[DFT-r2SCAN] ReO3-type scandium(III) fluoride, neutral vacancy on the F sublattice, 32-atom cell, Sc-rich: ΔE_f = 1.2 eV
[DFT-PBEsol] Sn, (110) film, about 10 Å thick: unit-cell parameter a = 3.176 angstrom, unit cell dimension b = 8.231 angstrom, mean nearest-neighbor separation = 2.964 angstrom, vertical distance between the top and bottom atoms = 8.073 angstrom
[DFT-PBEsol] NbSiAs (space group P4/nmm, tetragonal): unit-cell parameter a = 3.475 angstrom, cell parameter along the c axis = 7.876 angstrom; vs measured: a = 3.491, c = 7.899 Å
[DFT-PBEsol] (010)-oriented PtIrGeSi surface (space group P2_1/m, monoclinic), 5.4 Å film: electron work function = 4.8 eV
[DFT-PBE] NbMn3Li2O8 (space group C2/m, monoclinic): unit-cell parameter a = 10.06 angstrom, unit cell dimension b = 6.148 angstrom, cell parameter along the c axis = 6.151 angstrom
[PBE+D3(BJ)] vanadium(IV) selenide (space group P-3m1, trigonal), two-dimensional (2D) nanosheet, 4 layers (remark: not the ground state): energy of cleavage = 0.6 J/m²
[DFT (LDA)] ordered Hf0.25Zr0.25Ti0.5Si2 (space group Cm, monoclinic), Sb-for-Si substitution (site 5 of 6), 1 in 16: DOS within ~0.4 eV of E_F = 0.350 states/eV per atom
[WC] (001)-oriented cesium strontium bromide surface (space group Pnma, orthorhombic), 16.2 Å film: computed minimum direct band gap = 4.408 eV